Simulation summary

Q: What does GFN1-xTB (tight binding) give for Ga$_{5}$ScN$_{6}$ (#25)?
A: The volume per atom is 12.3 Å^3/atom.

Q: What does SevenNet-0 (machine-learned potential) give for Li2O (P42/mnm)?
A: The volume per atom is 9.9 Å^3/atom.
Experimentally, Li2O (Fm-3m) has a volume of 8.18 Å³/atom (diffraction).

Q: What does PET-MAD-S 1.6 (machine-learned potential) give for GaAl$_{4}$InP$_{3}$Sb$_{3}$ (#6)?
A: The volume per atom is 25.4 Å^3/atom.

Q: What does PET-MAD-S 1.6 (machine-learned potential) give for La$_{3}$AuGa$_{2}$ (#123)?
A: The volume per atom is 26.7 Å^3/atom.

Task: estimate the r2SCAN+D3(BJ) result for tin diselenide (#12).
Answer: volume per atom 26.3 Å^3/atom
In experiments on SnSe2 (P-3m1), the volume is 25.73 Å³/atom (diffraction).

Task: estimate the r2SCAN meta-GGA result for Cs2IBr3F2 (I4mm).
Answer: volume per atom 35.1 Å^3/atom

Task: estimate the r2SCAN meta-GGA result for La$_{5}$Bi$_{4}$Sb (#71).
Answer: volume per atom 36.6 Å^3/atom

Q: What does r2SCAN+SOC give for MgPtIn (#107)?
A: The volume per atom is 17.8 Å^3/atom.

Task: estimate the r2SCAN meta-GGA result for SrZn$_{2}$Sb$_{2}$O$_{8}$ (#147).
Answer: volume per atom 17.2 Å^3/atom

Task: estimate the HISS result for RhPd4Pt4 (Cm).
Answer: volume per atom 14.7 Å^3/atom

Task: estimate the DFT (PBEsol) result for LaRuPdSi$_{2}$ (#119).
Answer: volume per atom 17.4 Å^3/atom

Task: estimate the MACE-MPA-0 (machine-learned potential) result for Hf$_{5}$Mn$_{4}$Ga (#123).
Answer: volume per atom 16.5 Å^3/atom

Task: estimate the DFT (PBEsol) result for Ta$_{3}$VCu$_{2}$ (#38).
Answer: volume per atom 14.9 Å^3/atom

Task: estimate the MACE-MPA-0 (machine-learned potential) result for BaCo$_{2}$O$_{3}$ (#10) (remark: doubtful: it relaxed to a cell whose proportions differ from the given one's by over 8%).
Answer: volume per atom 16.1 Å^3/atom

Q: What does rVV10 give for Hf2SnSe5Te (Cm)?
A: The volume per atom is 27.7 Å^3/atom.

Task: estimate the r2SCAN+D3(BJ)-ATM result for Hf$_{4}$CN$_{3}$ (#164).
Answer: volume per atom 11.8 Å^3/atom